[RPBE] KMgAs in P4/nmm, (100) surface, 11.4 Å film: electron affinity (EA) = 2.27 eV
[PBEsol] quartz-type germanium dioxide(0001) surface, 9.5 Å thick film: ionization potential (IP) = 8.23 eV
[r2SCAN] BeLiP in P4/nmm, no. 129: calculated minimum direct band gap = 1.997 eV
[r2SCAN] Zr2CSi in Pmc21, (010) surface, 10.1 Å film: γ_surf = 2.10 J m-2
[PW91] zinc-blende ZnTe(110) surface, 19.3 Å thick film: calculated VBM–CBM gap = 1.59 eV [measured: bulk ZnTe (F-43m): band gap 2.39 eV (2 K)]
[PBEsol+D3] Li2O in R-3m, N substituting for O, under +2% of biaxial strain in the (111) plane, 25% N: net spin magnetisation per cell = 1 Bohr magnetons, largest single-site spin moment (m_max) = 0.266 Bohr magnetons
[PBEsol] zinc-blende gallium nitride, substitutional Mg on the Ga site (MgGa), 1 out of 16: a = 4.508 Å, mean dopant-site bond length (CN = 4) = 2.041 Å, relative change in mean atomic volume = 0.772 %
[HSE06@PBE] ordered Mg0.2Zn0.8S(100) surface in Imm2, no. 44, 3.8 Å thick film: calculated minimum direct band gap = 4.137 eV
[r2SCAN+rVV10] Pb7S6Se(110) surface in C2/m, no. 12, 8.3 Å thick film: ionization potential (IP) = 4.87 eV
[rev-vdW-DF2] ordered WS0.5Se0.5Te in P3m1, no. 156, neutral S antisite on the Te site (STe) (site 1 of 2), supercell of 24 atoms: calculated largest spacing between adjacent energy levels near the Fermi level = 0.414 eV, calculated electronic gap between occupied and empty levels = 0.414 eV
[PBEsol] iron(111) surface in Fm-3m, no. 225, 3.9 Å thick film (remark: doubtful): net magnetic moment μ = 0.46 μ_B/atom
[PBE] MnNi(10-10) surface in R-3m, no. 166, 4.9 Å thick film (remark: doubtful): work function Φ = 4.24 eV
[r2SCAN+rVV10] ordered Ti0.5Zr0.5SSe in P-3m1, no. 164, neutral interstitial O atom (O_i), 24 atoms per supercell, pure elements as reference: energy of formation = 1.20 eV
[GW (G₀W₀@PBE)] LiSi2N3 in Cmc2_1, no. 36: calculated VBM–CBM gap = 6.74 eV [measured: band gap 6.4 eV (powder)]
[PBEsol] wurtzite InN in P63mc, (10-10) surface, 9.2 Å film: mean nearest-neighbour distance = 2.093 Å, film thickness (nucleus to nucleus) = 7.176 Å, minimum atomic pair distance r_min = 2.040 Å
[HSE06] Al2ScInO6(010) surface in P2_1/c, no. 14, 5.1 Å thick film: electron affinity (EA) = 3.65 eV
[HSE06] ordered Sc0.75Al0.125In0.125N in Pmm2, no. 25 (remark: doubtful: it includes the strain energy of another functional's geometry): E_mix (ref. Sc3InN4 and Sc3AlN4, both Pmmm) = -1.828 meV atom⁻¹
[PBEsol] CoFe3F8 in Cmmm, no. 65: a = 6.579 Å, b-axis lattice constant = 6.635 Å, unit-cell parameter c = 6.439 Å
[PBEsol] GaMoAs in I4mm, no. 107: a = 3.280 Å, unit-cell parameter c = 8.346 Å, density ρ = 8.898 g/cm3, mean nearest-neighbour distance = 2.648 Å, minimum atomic pair distance r_min = 2.629 Å
[SevenNet-l3i5+D3(BJ) (machine-learned potential)] ordered Cd0.5Zn1.5SnO4 in Imm2, no. 44, neutral native Sn interstitial (Sn_i), 28 atoms per supercell, pure elements as reference: energy of formation = 3.88 eV
[PBE] GaIn2SbAs2 in P3m1, no. 156, substitutional Al on the Ga site (AlGa), 1 out of 4: a = 4.378 Å, unit-cell parameter c = 10.71 Å, mean dopant-site bond length (CN = 4) = 2.635 Å, relative change in mean atomic volume = -0.026 %
[LDA] fcc copper(110) surface, 8.8 Å thick film: work function Φ = 4.38 eV [measured: work function 4.48 eV (fcc, single crystal, (110) face, photoemission)]
[HSE06@PBE] Zn5SSe3Te in Imm2, neutral Se vacancy (site 2 of 3), 30-atom cell: calculated largest spacing between adjacent energy levels near the Fermi level = 2.108 eV, calculated electronic gap between occupied and empty levels = 2.108 eV
[HSE06] PbMgO3(11-20) surface in R3c, no. 161, 8.1 Å thick film: electron affinity (EA) = 5.82 eV